At the PBE level, Al3As2Sb (Pm, no. 6) (remark: without LO-TO splitting) shows a top optical phonon of 360 cm-1.
At the MACE-MPA-0 (machine-learned potential) level, fcc Hf shows a shear modulus (Hill average) of 30.42 GPa, a Young's modulus (Hill average) of 83.57 GPa, an elastic constant C11 of 133.3 GPa, an elastic constant C12 of 98.57 GPa, an elastic constant C44 of 44.27 GPa and a Poisson's ratio (Hill average) of 0.373. Experiment gives Hf (P63/mmc) a Poisson's ratio of 0.28 (polycrystal average from elastic constants). Experiment gives Hf (hcp, P63/mmc) a shear modulus of 54.2 GPa (293 K) and a Young's modulus of 138 GPa.
At the PET-OMAD-S (machine-learned potential) level, BeCd2S2Se (P3m1, no. 156) shows an energy of formation of -0.62 eV/atom.
According to PBE, Ga2AlPAs2 (P3m1, no. 156) (+2.4% uniaxial strain along [0001], other dimensions held) (remark: doubtful) has a mean electronic relative permittivity of 11.94.
At the PBE level, a sheet of WPI (remark: without LO-TO splitting) shows a top optical phonon of 310 cm-1.
According to optB88-vdW, ordered Ge0.5SiSn0.5C (P3m1, no. 156) (+0.75% biaxial strain in the (0001) plane) has a density of states within about 0.4 eV of the Fermi level of 0.096 states/eV per atom.
At the PBE level, chalcopyrite CuAlSe2 (I-42d) shows a volume of 22.2 Å³/atom. Experiment gives CuAlSe2 (I-42d) a volume of 21.54 Å³/atom (diffraction).
According to PBEsol, ordered Hf0.25Ti0.75O2 (Cm, no. 8) (+1% biaxial strain in the (100) plane) has a volume of 12.6 Å³/atom.
At the PBE level, MnFe2CoB2 (Cm, no. 8) shows a volume of 8.8 Å³/atom.
At the PBEsol level, Ce3HfO8 (C2/m) shows a shear modulus (Hill average) of 85.15 GPa, a Young's modulus (Hill average) of 224.6 GPa, a Poisson's ratio (Hill average) of 0.319, a longitudinal speed of sound in a polycrystal of 6.306 km/s and a transverse speed of sound in a polycrystal of 3.252 km/s.
According to MACE-MPA-0 (machine-learned potential), Co3RuGeSi3 (R3, no. 146) has a lowest optical phonon at the zone centre (negative if imaginary) of 140.1 cm⁻¹.
At the SevenNet-l3i5 (machine-learned potential) level, CeAlGe (I41md, no. 109) (-3% uniaxial strain along [100]) shows a volume of 22.1 Å³/atom.
At the SevenNet-l3i5 (machine-learned potential) level, NbO2 (I41/amd, no. 141) (-1% biaxial strain in the (001) plane) shows a volume of 12.4 Å³/atom. Experiment gives unstrained NbO2 (I41/a) a volume of 11.71 Å³/atom (diffraction).
At the PET-OMAD-S (machine-learned potential) level, Nb6As5P (C2, no. 5) (remark: without LO-TO splitting) shows a top optical phonon of 349 cm-1.
At the PET-OMat-S (machine-learned potential) level, Li2VSe2 (Fmm2) shows a volume of 20.6 Å³/atom.
According to PBEsol, MnCo2NiAl4 (Pmmm, no. 47) (Pmmm order) has a volume of 11.6 Å³/atom.